Computed values

Crystal  Space group  System  Theory  Volume [Å³/atom]  measured
Ga2 In1 V3  Pbcm, no. 57  -  PBE  16  -
zinc-blende GaAs  F-43m  -1.6% biaxial strain in the (001) plane  GFN1-xTB (tight binding)  24  unstrained GaAs (F-43m): volume 22.59 Å³/atom (diffraction)
ordered Sc0.5In0.5N  P4/nmm, no. 129  -  r2SCAN  12  -
ordered ZnSe0.5Te0.5  P3m1, no. 156  +3% biaxial strain in the (0001) plane  PBEsol  26  -